Computed values

| Formula | Space group | System | Functional | Remark | Result | experiment |
|---|---|---|---|---|---|---|
| Rh3CoRu3Ti | Pmm2 | - | PET-OMat-S (machine-learned potential) | - | compression modulus 230 GPa | - |
| CaAgAu3P2 (calcium silver gold phosphide) | Amm2, orthorhombic | - | PET-MAD-S 1.6 (machine-learned potential) | doubtful: the cell and its end members may not have kept one structure | ΔE_mix vs. P42/mnm CaAg4P2 and P42/mnm CaAu4P2 -10.72 meV atom⁻¹ | - |
| SnTe (tin monotelluride) | Pnma, orthorhombic | 2D form, 1 monolayer | vdW-DF2 | - | calculated bandgap energy 1.11 eV | SnTe (ferroelectric distorted rock salt, 1 unit cell thick, Fm-3m): band gap 1.5 eV (few layers, film, 0.63 nm, (001) face, 4.7 K, scanning tunneling spectroscopy) |
| TiWCr2N2 (titanium tungsten chromium nitride) | P4mm, tetragonal | (1 1 0)-oriented surface, film thickness 4.1 Å | r2SCAN+rVV10 | - | surface energy σ 2.42 J m⁻² | - |
| Ir-Rh compound IrRh4 | - | (110)-cut slab, approximately 8 Å thick, {210} in cubic notation, with copper replacing the outermost rhodium | hybrid DFT (HSE06) | - | workfunction 4.68 eV | - |
| Zr-Pt-Ga compound Zr2Pt2Ga | C2/c, monoclinic | - | DFT-PBEsol | - | mean atomic volume 17.6 A^3/atom | - |
| Mn-Au-Ag compound MnAu2Ag | I-4m2, tetragonal | (1 0 0)-oriented surface, film thickness 8.0 Å | hybrid DFT (HSE06) | - | maximum spin magnetic moment on a single atom 4.665 μ_B | - |
| TaSn2S2Se4 | P3m1, trigonal | neutral Se-on-S antisite defect (next to 3 Sn), supercell of 36 atoms | DFT (LDA) | - | density of states within about 0.4 eV of the Fermi energy 0.273 states/eV per atom | - |
| ordered Mg1.5Zn0.5SnO4 | Imm2, orthorhombic | neutral Mg interstitial, relative to the pure elements, supercell of 28 atoms | hybrid DFT (HSE06) | - | formation enthalpy 2.27 eV | - |
| Ba-Co-Ga compound BaCo2Ga5 | Immm, orthorhombic | (0 1 0)-oriented surface, film thickness 17.2 Å | DFT (r2SCAN) | - | density of states within about 0.2 eV of the Fermi energy 0.459 states/eV per atom | - |
| MgZn3V2O8 | R-3m | - | DFT (r2SCAN) | - | formation enthalpy -2.23 eV/atom | - |
| hexagonal pentavanadium trisilicide | - | - | DFT (r2SCAN) | - | cell parameter a 7.105 Å; cell parameter along the c axis 4.801 Å | a = 7.12, c = 4.832 Å (D8_8) |